{"formula": "Sr4CaZn", "sg": "P4/mmm, no. 123", "case": "-2.4% equibiaxial strain in (001)", "xc": "r2SCAN", "near-Fermi-level density of states (DOS, window half-width ≈ 0.2 eV) [states/eV per atom]": 1.145, "energy difference ΔE with respect to the unstrained lattice [meV atom⁻¹]": 4.675, "half-trace of the in-plane stress tensor (compression negative) [GPa]": -0.751}
{"formula": "Hf2FeAl", "sg": "P4/mmm, no. 123", "case": "magnetic moments in a 120° spiral", "xc": "PBEsol", "average nearest-neighbor distance [Å]": 2.746}
{"formula": "CaIn2Te4", "sg": "I422, no. 97", "xc": "HSE06", "calculated minimum direct band gap [eV]": 1.695, "hole effective mass (harmonic mean over directions) [mₑ]": 0.274}
{"formula": "CaMg2Ge2", "sg": "I4/mmm, no. 139", "xc": "PET-OMat-S (machine-learned potential)", "frequency of the lowest Γ-point optical mode (negative values denote imaginary frequencies) [cm-1]": 76.17}
{"formula": "MnCr6Ga6", "sg": "Immm, no. 71", "xc": "WC", "near-Fermi-level density of states (DOS, window half-width ≈ 0.4 eV) [states/eV per atom]": 0.728, "spin polarization near EF [%]": 12.36, "largest on-site spin moment [μB]": 3.562}
{"formula": "trigonal Se", "sg": "P3121, no. 152", "case": "+3% shear, axes [11-20] and [0001]", "xc": "HSE06+D3", "average nearest-neighbor distance [Å]": 2.348, "shortest Se–X distance (X in the first shell) [Å]": 2.348, "maximum first-shell Se–neighbour separation r_max [Å]": 2.349}
{"formula": "C6H9N3S2", "sg": "P21, no. 4", "xc": "r2SCAN+D3(BJ)", "shortest S–X distance (X in the first shell) [Å]": 1.674, "maximum first-shell S–neighbour separation r_max [Å]": 1.675}
{"formula": "CaSnCl4", "sg": "C2/m, no. 12", "case": "+3.6% equibiaxial strain in (100)", "xc": "HSE06+BSE", "n(589 nm) with excitonic effects": 2.204}
{"formula": "CaLaIrAu", "sg": "Amm2, no. 38", "case": "in the CaLaIrNi lattice", "xc": "vdW-DF-cx", "near-Fermi-level density of states (DOS, window half-width ≈ 0.2 eV) [states/eV per atom]": 0.541, "avg. Fermi velocity vF [10⁵ m/s]": 4.449}
{"formula": "AgCNTe", "sg": "Pnnm, no. 58", "xc": "LAK", "remark": "doubtful: it includes the strain energy of another functional's geometry", "E_f [eV atom⁻¹]": 0.3}
{"formula": "Y3AgO", "sg": "P4/mbm, no. 127", "xc": "PBEsol", "near-Fermi-level density of states (DOS, window half-width ≈ 0.2 eV) [states/eV per atom]": 0.732, "polycrystalline shear modulus in the Voigt-Reuss-Hill approximation [GPa]": 46.69, "VRH-averaged elastic modulus E [GPa]": 119.2, "second-order elastic constant C11 [GPa]": 159.5, "second-order elastic constant C12 [GPa]": 51.71, "second-order elastic constant C13 [GPa]": 58.94}
{"formula": "TaAlGe", "sg": "Cmcm, no. 63", "case": "in the HfAlGe lattice", "xc": "vdW-DF-cx", "near-Fermi-level density of states (DOS, window half-width ≈ 0.2 eV) [states/eV per atom]": 0.318}
{"formula": "GaAl6NAs6", "sg": "Cm, no. 8", "case": "ε = +2.4% along [100], all other strain components zero", "xc": "PBEsol", "remark": "doubtful: the gap is so narrow that the bands may be crossed or inverted", "calculated minimum direct band gap [eV]": 0.182}
{"formula": "Ti8C2N3", "sg": "C2/m, no. 12", "xc": "r2SCAN", "shortest N–X distance (X in the first shell) [Å]": 2.077, "maximum first-shell N–neighbour separation r_max [Å]": 2.110}
{"formula": "Ni3Tl2Se2", "sg": "R-3m, no. 166", "xc": "PET-OMat-S (machine-learned potential)", "second-order elastic constant C44 [GPa]": 30.99, "isotropic Poisson ratio (VRH)": 0.301, "vL (polycrystal) [km s⁻¹]": 2.988, "transverse wave speed cT in a polycrystalline solid [km s⁻¹]": 1.595, "ΘD (elastic) [K]": 199.3}
{"formula": "In6WO12", "sg": "R-3, no. 148", "xc": "evGW0@PBEsol", "calculated electronic band gap [eV]": 3.2}
{"formula": "Pb3Cd3S2Se4", "sg": "P-3m1", "xc": "PET-OMat-S (machine-learned potential)", "volume per atom [Å3/atom]": 26}
{"formula": "Cu2InSn", "sg": "Pmc21, no. 26", "xc": "PBEsol", "volume per atom [Å3/atom]": 17}
{"formula": "AsS", "sg": "Fm-3m, no. 225", "case": "under 4.5 GPa pressure", "xc": "HSE06+D3(BJ)", "calculated electronic band gap [eV]": 0.0, "experimental value": "AsS (realgar, P21/c) at ambient pressure: band gap 2.5 eV"}
{"formula": "orthorhombic SrZrO3", "sg": "Pnma, no. 62", "case": "+3% equibiaxial strain in (100)", "xc": "vdW-DF3-opt2", "calculated electronic band gap [eV]": 3.4}
{"formula": "CaZrN2", "sg": "R-3m", "xc": "PET-OMAD-S (machine-learned potential)", "B0 [GPa]": 164}
{"formula": "Zr3Ru2Pt", "sg": "P4/mmm, no. 123", "case": "+1% equibiaxial strain in (001)", "xc": "LDA", "near-Fermi-level density of states (DOS, window half-width ≈ 0.2 eV) [states/eV per atom]": 0.728}
{"formula": "ordered Y2LiIn0.5Ga0.5", "sg": "R-3m, no. 166", "xc": "PBEsol", "E_f [eV atom⁻¹]": -0.3}
{"formula": "CoNi", "sg": "R-3m, no. 166", "xc": "LDA", "net spin moment [μB/atom]": 1.1, "experimental value": "Co0.5Ni0.5 (alloy, fcc, Fm-3m): saturation moment per atom 1.173 μB (298 K)"}
{"formula": "Zr6CrAs2", "sg": "P-62m", "case": "at 10 GPa", "xc": "MS2", "near-Fermi-level density of states (DOS, window half-width ≈ 0.2 eV) [states/eV per atom]": 0.752}
{"formula": "Cs4RuO4", "sg": "C2/m, no. 12", "xc": "PBEsol", "volume per atom [Å3/atom]": 24}
{"formula": "Hf3PtSe8", "sg": "P1, no. 1", "case": "Cm-ordered", "xc": "r2SCAN0", "remark": "doubtful: it includes the strain energy of another functional's geometry", "energy per atom referenced to the C2/m atomic arrangement [meV atom⁻¹]": -0.192}
{"formula": "Sb4Te3", "sg": "R-3m, no. 166", "case": "[11-20] axis strained uniaxially by -3%", "xc": "LDA", "remark": "doubtful: it relaxed to a cell whose proportions differ from the given one's by over 8%", "energy difference ΔE with respect to the unstrained lattice [meV atom⁻¹]": 4.918, "axial stress under uniaxial loading (tensile positive) [GPa]": -1.611}
{"formula": "Ti3VN4", "sg": "Cmmm, no. 65", "xc": "PET-OMAD-S (machine-learned potential)", "E_f [eV atom⁻¹]": -1.8}
{"formula": "Au2Cu3", "sg": "C2/m", "xc": "PBEsol", "E_f [eV atom⁻¹]": 0.0}
{"formula": "Ni3GeTe2", "sg": "P63/mmc, no. 194", "xc": "PBEsol+DMFT", "largest screened d-shell local moment in the paramagnetic phase [μB]": 0.081, "largest instantaneous d-electron local moment [μB]": 0.992, "QP mass enhancement": 1.257}
{"formula": "LiTaO3", "sg": "Pnma, no. 62", "case": "under 6 GPa pressure", "xc": "PBEsol", "volume per atom [Å3/atom]": 9, "experimental value": "LiTaO3 (R3c) at ambient pressure: volume 10.57 Å³/atom (293 K, diffraction)"}